Computed values

Q: What does HSE06@PBE give for hexagonal cadmium sulfide?
A: The calculated band gap is 2.11 eV.
In experiments on it, the band gap is 2.4 eV (295 K).

Q: What does PBE+D2 give for Mo2Se3Te (space group P3m1) (-2.4% biaxial strain in the (0001) plane)?
A: The calculated band gap is 0.64 eV.
Experiment gives Mo2Se3Te (alloy, P63/mmc) an optical gap of 1.42 eV (1 layer, photoluminescence peak).

Task: estimate the HSE06@PBE result for As2GaIn2P (space group P-4m2).
Answer: calculated band gap 0.77 eV

Task: estimate the HSEsol result for Si2Sn (space group Cm).
Answer: calculated band gap 0.50 eV